With r²SCAN, we obtain for YbNi2H6 [P6/mmm] a max. atomic moment of 0.33 μB, a saturation magnetic polarisation J_s of 0.00 T, an abs((N_↑ − N_↓)/(N_↑ + N_↓)) at E_F of 0.0 % and a lowest energy among non-FM spin configurations, referenced to FM of -17.2 meV per magnetic atom.
Calculations on trigonal SrMn2Sb2 [P-3m1, no. 164] with r²SCAN yield a max. atomic moment of 4.26 μB, a saturation magnetic polarisation J_s of 0.00 T and a lowest energy among non-FM spin configurations, referenced to FM of -220.1 meV per magnetic atom.
Calculations on monoclinic SrGaOsO5 [C2/c, no. 15] with r²SCAN yield a max. atomic moment of 1.17 μB, a saturation magnetic polarisation J_s of 0.00 T and a lowest energy among non-FM spin configurations, referenced to FM of -223.1 meV per magnetic atom.
With HSE06, we obtain for orthorhombic Mn(PF6)I [Imma, no. 74] a max. atomic moment of 4.40 μB, a saturation magnetic polarisation J_s of 0.00 T and a lowest energy among non-FM spin configurations, referenced to FM of -7 meV per magnetic atom.
Calculations on monoclinic NaLiFe2S4 [P21, no. 4] with r²SCAN yield a max. atomic moment of 3.44 μB, a saturation magnetic polarisation J_s of 0.00 T and a lowest energy among non-FM spin configurations, referenced to FM of -494 meV per magnetic atom.
Calculations on trigonal BiCoIrO6 [P312, no. 149] with r²SCAN yield a max. atomic moment of 0.86 μB, a saturation magnetic polarisation J_s of 0.00 T and a lowest energy among non-FM spin configurations, referenced to FM of -47 meV per magnetic atom.
Calculations on cubic YCmBr6 [Pn-3, no. 201] with r²SCAN+rVV10 (remark: the magnetic order is undecided) yield a max. atomic moment of 6.74 μB, a saturation magnetic polarisation J_s of 0.28 T and a lowest energy among non-FM spin configurations, referenced to FM of 0.0 meV per magnetic atom.
Calculations on rhombohedral Eu4Be3Ge3F2 [R3m, no. 160] with r²SCAN (remark: the magnetic order is undecided) yield a max. atomic moment of 6.77 μB, a saturation magnetic polarisation J_s of 1.42 T, an abs((N_↑ − N_↓)/(N_↑ + N_↓)) at E_F of 95 % and a lowest energy among non-FM spin configurations, referenced to FM of 1 meV per magnetic atom.
Calculations on orthorhombic Zn4FeO5 [Aem2, no. 39] with r²SCAN+U yield a max. atomic moment of 3.30 μB, a saturation magnetic polarisation J_s of 0.00 T and a lowest energy among non-FM spin configurations, referenced to FM of -25 meV per magnetic atom.
Calculations on tetragonal LaCo2Ge2 [I4/mmm, no. 139] with r²SCAN yield a max. atomic moment of 1.14 μB, a saturation magnetic polarisation J_s of 0.00 T, an abs((N_↑ − N_↓)/(N_↑ + N_↓)) at E_F of 0.0 % and a lowest energy among non-FM spin configurations, referenced to FM of -26 meV per magnetic atom.
With r²SCAN+rVV10, we obtain for rhombohedral CaMg2Mn6P6 [R-3, no. 148] a max. atomic moment of 3.78 μB, a saturation magnetic polarisation J_s of 0.00 T and a lowest energy among non-FM spin configurations, referenced to FM of -433 meV per magnetic atom.
Experiment gives Fe2Co (phase not stated) a saturation magnetisation of 2.43 T (298 K, saturation induction, approximate composition). With r²SCAN, we obtain for tetragonal Fe2Co [P4/nmm, no. 129] a max. atomic moment of 2.95 μB, a saturation magnetic polarisation J_s of 2.45 T, an abs((N_↑ − N_↓)/(N_↑ + N_↓)) at E_F of 39 % and a lowest energy among non-FM spin configurations, referenced to FM of 146 meV per magnetic atom.
Experimentally, PbFeO3 (charge-ordered orthorhombic perovskite superstructure, Cmcm) has an ordered moment of 3.8 μB (for Fe, 2 K, neutron powder diffraction). With r²SCAN+U, we obtain for orthorhombic PbFeO3 [Pnma, no. 62] a max. atomic moment of 3.93 μB, a saturation magnetic polarisation J_s of 0.00 T, an abs((N_↑ − N_↓)/(N_↑ + N_↓)) at E_F of 0.0 % and a lowest energy among non-FM spin configurations, referenced to FM of -154 meV per magnetic atom.
Calculations on orthorhombic La4NiSnSb3 [Immm, no. 71] with r²SCAN yield a max. atomic moment of 0.51 μB, a saturation magnetic polarisation J_s of 0.00 T, an abs((N_↑ − N_↓)/(N_↑ + N_↓)) at E_F of 0.0 % and a lowest energy among non-FM spin configurations, referenced to FM of -5 meV per magnetic atom.
Calculations on Ba2Eu(BO3)2 [C2/m] with r²SCAN yield a max. atomic moment of 6.67 μB, a saturation magnetic polarisation J_s of 0.51 T, an abs((N_↑ − N_↓)/(N_↑ + N_↓)) at E_F of 91 % and a lowest energy among non-FM spin configurations, referenced to FM of 1 meV per magnetic atom.
With r²SCAN, we obtain for Na3ScIr2O9 [C2/c] a max. atomic moment of 0.92 μB, a saturation magnetic polarisation J_s of 0.00 T and a lowest energy among non-FM spin configurations, referenced to FM of -146 meV per magnetic atom.
Experiment gives NiWO4 (P2/c) an ordered moment of 2.25 μB (for Ni, by neutron diffraction, on a single crystal). Calculations on monoclinic nickel(II) tungstate with GGA-PBE yield a max. atomic moment of 1.50 μB, a saturation magnetic polarisation J_s of 0.00 T and a lowest energy among non-FM spin configurations, referenced to FM of -30 meV per magnetic atom.
With r²SCAN+U, we obtain for tetragonal SrVO3 [I4/mcm, no. 140] a max. atomic moment of 0.74 μB, a saturation magnetic polarisation J_s of 0.00 T and a lowest energy among non-FM spin configurations, referenced to FM of -11 meV per magnetic atom.
With r²SCAN, we obtain for CsGdZnO3 [Cmcm] a max. atomic moment of 6.86 μB, a saturation magnetic polarisation J_s of 0.00 T and a lowest energy among non-FM spin configurations, referenced to FM of -3 meV per magnetic atom.
Calculations on monoclinic CsCrCl4 [C2/c, no. 15] with GGA-PBE yield a max. atomic moment of 2.63 μB, a saturation magnetic polarisation J_s of 0.15 T and a lowest energy among non-FM spin configurations, referenced to FM of 0.0 meV per magnetic atom.
With r²SCAN, we obtain for hexagonal NbMnBe [P-62m, no. 189] a max. atomic moment of 2.66 μB, a saturation magnetic polarisation J_s of 0.53 T, an abs((N_↑ − N_↓)/(N_↑ + N_↓)) at E_F of 46 % and a lowest energy among non-FM spin configurations, referenced to FM of 145 meV per magnetic atom.
Calculations on tetragonal LiMn4GaAs4 [I-42m, no. 121] with r²SCAN yield a max. atomic moment of 3.95 μB, a saturation magnetic polarisation J_s of 0.00 T and a lowest energy among non-FM spin configurations, referenced to FM of -442 meV per magnetic atom.
With r²SCAN, we obtain for orthorhombic ZrFe2Si2 [Pbcm, no. 57] a max. atomic moment of 2.21 μB, a saturation magnetic polarisation J_s of 0.00 T, an abs((N_↑ − N_↓)/(N_↑ + N_↓)) at E_F of 0.0 % and a lowest energy among non-FM spin configurations, referenced to FM of -76 meV per magnetic atom.
Calculations on cubic FeCoP [F-43m, no. 216] with r²SCAN yield a max. atomic moment of 1.73 μB, a saturation magnetic polarisation J_s of 0.00 T, an abs((N_↑ − N_↓)/(N_↑ + N_↓)) at E_F of 0.0 % and a lowest energy among non-FM spin configurations, referenced to FM of -14 meV per magnetic atom.
With GGA-PBE, we obtain for triclinic MoCl3·H2O [P-1, no. 2] a max. atomic moment of 1.76 μB and a saturation magnetic polarisation J_s of 0.23 T.
Calculations on monoclinic ScZr8Cd [P21/m, no. 11] with r²SCAN yield a max. atomic moment of 0.26 μB, a saturation magnetic polarisation J_s of 0.05 T, an abs((N_↑ − N_↓)/(N_↑ + N_↓)) at E_F of 21 % and a lowest energy among non-FM spin configurations, referenced to FM of 1 meV per magnetic atom.
With r²SCAN, we obtain for LaMn3Co9B6 [R3m] a max. atomic moment of 3.20 μB, a saturation magnetic polarisation J_s of 0.34 T, an abs((N_↑ − N_↓)/(N_↑ + N_↓)) at E_F of 9 % and a lowest energy among non-FM spin configurations, referenced to FM of -26 meV per magnetic atom.
Calculations on orthorhombic LiCeMn4 [F222, no. 22] with r²SCAN yield a max. atomic moment of 3.84 μB, a saturation magnetic polarisation J_s of 0.00 T and an abs((N_↑ − N_↓)/(N_↑ + N_↓)) at E_F of 0.0 %.
In the lab, Cr2S3 (β, R-3) shows an ordered moment of 1.36 μB (for Cr, 4.2 K, Cr II site). Calculations on orthorhombic Cr2S3 (dichromium trisulfide) [Fddd, no. 70] with r²SCAN yield a max. atomic moment of 2.74 μB, a saturation magnetic polarisation J_s of 0.00 T and a lowest energy among non-FM spin configurations, referenced to FM of -12 meV per magnetic atom.
With r²SCAN, we obtain for orthorhombic Rb2CrF5 [Cmcm, no. 63] a max. atomic moment of 2.35 μB, a saturation magnetic polarisation J_s of 0.00 T and a lowest energy among non-FM spin configurations, referenced to FM of -11 meV per magnetic atom.
Calculations on trigonal Ba2EuNiTa2O9 [P-3m1, no. 164] with r²SCAN+U (remark: the magnetic order is undecided) yield a max. atomic moment of 6.83 μB, a saturation magnetic polarisation J_s of 0.00 T and a lowest energy among non-FM spin configurations, referenced to FM of 0.0 meV per magnetic atom.
With r²SCAN+U, we obtain for triclinic NiMn2F6 [P-1, no. 2] a max. atomic moment of 4.24 μB, a saturation magnetic polarisation J_s of 0.84 T and a lowest energy among non-FM spin configurations, referenced to FM of -22.9 meV per magnetic atom.